Computed values

Crystal, Space group, Case, Method, Remark, Result, expt.
cubic GaMo4Se8, -, +1% biaxial strain in the (111) plane, PBE+rVV10L, "doubtful: the cells may differ in a second way, such as a distortion that only some of them made, so their differences needn't come from the stated change", largest atomic spin magnetic moment 0.244 μB, -
monoclinic WNbS4, "Cm, #8", -, PBE+D3(BJ), -, average volume per atom 18 Å³ per atom, -
monoclinic PbGeO2, "C2/m, #12", at 3 GPa, LDA, -, average volume per atom 15 Å³ per atom, -
tetragonal ordered AlAs0.5P0.5, "P-4m2, #115", "-1.5% uniaxial strain along [110], other dimensions held", GGA-PBE, -, average distance from each atom to its closest neighbor 2.406 Å; minimum distance from Al to its nearest neighbors 2.391 Å; first-shell Al bond distance (max.) 2.450 Å, -
rhombohedral Mn2P2S3Se3, "R3, #146", +0.5% biaxial strain in the (0001) plane, r2SCAN+rVV10, -, largest atomic spin magnetic moment 4.383 μB; E(ε) − E(0) 0.436 meV atom⁻¹; average of the two in-plane principal stresses (tension taken as positive) 0.644 GPa, "unstrained MnPS1.5Se1.5 (alloy, layered rhombohedral, MnPSe3 type, R-3): ordered moment 4.37 μB (for Mn, 15 K, neutron magnetic PDF)"
orthorhombic ordered In0.5Al0.5N, "Pmn21, #31", at 6 GPa, GGA-PBE, -, lowest zone-center optical phonon frequency (negative if imaginary) 98.25 1/cm, -
argutite (germanium dioxide), -, -, RPBE, -, G_VRH 120.5 GPa; Young's modulus (Voigt–Reuss–Hill average) 299.4 GPa; second-order elastic constant C11 244.6 GPa; second-order elastic constant C12 129.8 GPa; second-order elastic constant C13 145.8 GPa, "shear modulus 150.9 GPa (rutile, 293 K, Hill average of single-crystal elastic constants, ultrasonic pulse), Young's modulus 378 GPa (tetragonal), C11 337.2 GPa (single crystal, ultrasonics), C12 188.2 GPa (single crystal, ultrasonics), C13 187.4 GPa (single crystal, ultrasonics)"
NbMoSi4, Cmmm, -, GGA-PBE, -, E_form -0.5 eV atom⁻¹, -